cubic perovskite KMgF3, ε_biax = +1% in the (110) plane, all other strains zero / DFT (PBE) (remark: without LO-TO splitting) / top zone-centre optical mode 414 1/cm [experiment: KMgF3 (Pm-3m): highest zone-centre phonon 457 cm⁻¹ (at room temperature, by far-infrared reflectivity, on a single crystal)]
beta-Si3N4 in P63/m, -2.4% biaxial strain in the (0001) plane / DFT (PBEsol) / perpendicular strain ε_⊥ along the (0001) normal 1.179 %
orthorhombic PbSi3C2Ge2 in Cmm2, #35 / DFT (r2SCAN) / ρ_calc 5.673 g cm⁻³ / average distance from each atom to its closest neighbor 2.105 Å / length of lattice vector a 6.345 Å / b-axis lattice constant 7.910 Å / c lattice constant 5.374 Å / average nearest-neighbor distance at the 4-coordinate Pb site 2.595 Å
calcite-type VBO3 in R-3c, -2.4% biaxial strain in the (0001) plane / DFT (PBEsol) / perpendicular strain ε_⊥ along the (0001) normal 2.836 %